First-principles data

Crystal  Symmetry  Case  Theory  Remark  Result  measured
ordered AlP0.25As0.75  P3m1, no. 156  -  PET-OMat-S (machine-learned potential)  -  average volume per atom 23 Å³ per atom  -
In6N3PAs2  Cm, no. 8  neutral antisite indium on the arsenic sublattice (site 2 of 2), relative to the pure elements, supercell of 36 atoms  PET-MAD-S 1.6 (machine-learned potential)  -  defect formation energy 2.0 eV  -
HfTiO4  P4/nbm  -  DFT-LDA  -  calculated E_gap 2.9 eV  HfTiO4 (orthorhombic, Pbcn): optical gap = 3.42 eV (nanostructure, nanocrystalline sputtered film, allowed indirect transition, optical transmission)
Ba2AuCu  Fm-3m  (110) surface, 5.5 Å film  hybrid DFT (HSE06)  doubtful  D(E) averaged from about 0.2 eV below to about 0.2 eV above EF 0.711 states/eV per atom  -
W2Mo5  I4/mmm, no. 139  neutral antisite tungsten on the molybdenum sublattice (next to 8 Mo), molybdenum-rich, 35 atoms/cell  PET-MAD-S 1.6 (machine-learned potential)  -  defect formation energy 0.0 eV  -
Ti4RuPd  P4/mmm  (101) surface, 8.7 Å film  DFT (PBEsol)  -  D(E) averaged from about 0.2 eV below to about 0.2 eV above EF 0.955 states/eV per atom  -
Pb3TiO5  P21, no. 4  -  HSE06+SOC  -  calculated widest DOS gap near the Fermi level EF 3.510 eV; calculated HOMO-LUMO energy gap ΔEHL 3.510 eV  -
IrSnS4  C2/m, no. 12  free-standing 2D crystal, 2 layers thick  r2SCAN+D3(BJ)  -  D(E) averaged from about 0.2 eV below to about 0.2 eV above EF 0.597 states/eV per atom  -
SrCaAg  I4mm, no. 107  (100) face, film thickness 5.7 Å  DFT (r2SCAN)  -  surface energy per unit area 0.7 J/m2  -
Al4N3P  P3m1, no. 156  -  TPSS  -  D(E) averaged from about 0.4 eV below to about 0.4 eV above EF 0.056 states/eV per atom  -
wurtzite CdO  P63mc, no. 186  -  DFT (PBEsol)  -  single-crystal elastic constant C44 17.93 GPa; Poisson's ratio (Voigt–Reuss–Hill average) 0.425; polycrystalline longitudinal elastic wave velocity vl 4.322 km/s; S-wave velocity of the polycrystalline material 1.559 km/s; θD from the mean sound velocity 208.8 K  CdO (cubic, Fm-3m): Debye temperature = 415 K
CoAsS  Pmn21  -  HISS  -  D(E) averaged from about 0.4 eV below to about 0.4 eV above EF 0.002 states/eV per atom  -
Zr6NO  R32  C substituting for O, 1 in 4  DFT-LDA  -  D(E) averaged from about 0.4 eV below to about 0.4 eV above EF 0.784 states/eV per atom  -
TlInSe  -  slab cut parallel to the (100) plane, around 11 Å in thickness, indices relative to the ordered structure's axes, outermost Tl exchanged for Ag  hybrid DFT (HSE06)  -  calculated minimum direct band gap 0.857 eV  -
Ta5Mo4Pt  P4/mmm, no. 123  (101) face, film thickness 6.3 Å  DFT (PBEsol)  -  surface energy per unit area 3.3 J/m2  -
GaAl6As6Sb  Cm, no. 8  neutral antisite aluminum on the arsenic sublattice (site 2 of 6), 42 atoms/cell  hybrid DFT (HSE06)  -  net spin magnetization integrated over the cell 2 μB; largest local magnetic moment (spin contribution) 0.157 μB  -
Fe3Pt2Ni3  Pmmm  neutral Fe vacancy (site 1 of 3), 32-atom cell, from the pure elements  SevenNet-l3i5 (machine-learned potential)  -  defect formation energy 0.6 eV  -
PtSi  I4/mcm, no. 140  -  r2SCAN+SOC  doubtful: it includes the strain energy of another functional's geometry  heat of formation -0.6 eV per atom  PtSi (Pnma): formation enthalpy = -120 kJ/mol (298.15 K)
Sr3Ag2Zn2P4  P-3m1  Te substituting for P (3-fold site), 1 in 12  DFT (r2SCAN)  -  substitutional energy 0.6 eV  -
ZrTe3  P21/m  sheet, 3 layers  rVV10  -  calculated E_gap 0.0 eV  bulk ZrTe3 (monoclinic, P21/m): band gap = 0 eV (a metal, no gap)
Mg4Zr5  I4/mmm  (100) surface, 9.4 Å film  hybrid DFT (HSE06)  doubtful: it includes the strain energy of another functional's geometry  surface energy per unit area 1.5 J/m2  -
MoCuAl4  P4/mmm  (101) surface, 16.9 Å film  PET-OMAD-S (machine-learned potential)  -  surface energy per unit area 1.4 J/m2  -
CdAl4Sb2As2Se  Pm, no. 6  -  B1WC  doubtful: it includes the strain energy of another functional's geometry  ΔH_mix relative to CdAl4As4Se (R3m) and CdAl4Sb4Se (R3m) 22.74 meV atom⁻¹  -
SrLa2AlO  P4/mmm  neutral La vacancy, 30-atom cell, from the pure elements  DFT (r2SCAN)  -  defect formation energy 1.0 eV  -